DFT results

Compound, Space group, System, Theory, Remark, Result, experiment
TlPb2F7, C2/m, (31-1) face, r2SCAN+rVV10, perhaps lowered by a distortion, E_surf 0.47 J/m^2, -
InGaS3, Cmc21, -, HSE06+D3, -, theoretical electronic band gap 2.86 eV, InGaS3 (P61): band gap = 2.73 eV (imaging spectroscopic ellipsometry)
RbAlW2O8, P-3m1, -, DFT (r2SCAN), -, ΔH_f -2.56 eV atom⁻¹, -
BaAu, P-6m2, (11-21) surface, DFT (PBE), -, E_surf 0.25 J/m^2, -
Cd2OCl2, P-3m1, -, r2SCAN+rVV10, -, ΔH_f -1.30 eV atom⁻¹, -
"SnSe:Tl ([Tl] = 10^17 cm⁻³, growth temperature 300 °C, anion share 1)", -, -, r2SCAN, an upper limit, log10 of the number of compensating elementary charges per cm³ 12, -
Pb2InBr5, I4/mcm, -, hybrid DFT (HSE06), -, theoretical direct band gap 3.32 eV, -
TlHf3S6, P-62m, -, DFT (r2SCAN), -, volumetric mass density 6.15 g/cm3; cohesive energy per atom 5.51 eV atom⁻¹; density of states at the Fermi level 0.31 per eV per atom, -